DFT results

Formula & Space group & Functional & Volume [Å³ per atom] & experiment \\
\hline
Ba6As3S & No. 14 & r²SCAN+rVV10 & 39.1 & - \\
Ru3Si & No. 123 & DFT-r2SCAN & 13.0 & - \\
KNa2Tl3F6 & No. 12 & DFT-r2SCAN & 17.8 & - \\
Rb2TlNp2O7 & P-1 & r²SCAN+U & 17.7 & - \\
YScIn2 & P4/mmm & DFT-r2SCAN & 24.4 & - \\
Ti12CuGa3 & No. 123 & DFT-r2SCAN & 16.0 & - \\
Mn2Pd3Ge & No. 12 & DFT-r2SCAN & 14.8 & - \\
Ag3BiSb2S6 & No. 2 & DFT-r2SCAN & 23.3 & - \\
YMgPd4Ga2 & No. 166 & DFT-r2SCAN & 16.7 & - \\
Rh5AgZn6 & No. 71 & DFT-r2SCAN & 13.6 & - \\
Y6C2Te3S & No. 12 & DFT-r2SCAN & 23.3 & - \\
CeTaO4Br & No. 12 & DFT-r2SCAN & 18.4 & - \\
CsNS2O4F2 & No. 14 & DFT-r2SCAN & 17.6 & - \\
C13H12AgN3S2 & No. 2 & r²SCAN+rVV10 & 10.6 & - \\
ordered Hf0.5Zr4.5Al & No. 123 & DFT-r2SCAN & 21.8 & - \\
C6H14Bi2I8N2O4S2 & P21 & r²SCAN+rVV10 & 18.8 & volume 19.12 Å³/atom (296 K, diffraction) \\
Ti3MnAl3Ge2 & P-62m & DFT-r2SCAN & 15.5 & - \\
CaMnIrSi2 & No. 119 & DFT-r2SCAN & 16.5 & - \\
Sc6MnRu5 & Immm & DFT-r2SCAN & 16.7 & - \\
MnPdZn2 & No. 225 & DFT-r2SCAN & 14.0 & - \\
Ti2FePd & No. 123 & DFT-r2SCAN & 14.6 & - \\
SrLaIn2 & Pmmm & DFT-r2SCAN & 32.0 & - \\
Li3AmS3 & R-3 & DFT-r2SCAN & 20.0 & - \\
Sc11Mg9Ag4 & Cmmm & DFT-r2SCAN & 22.3 & - \\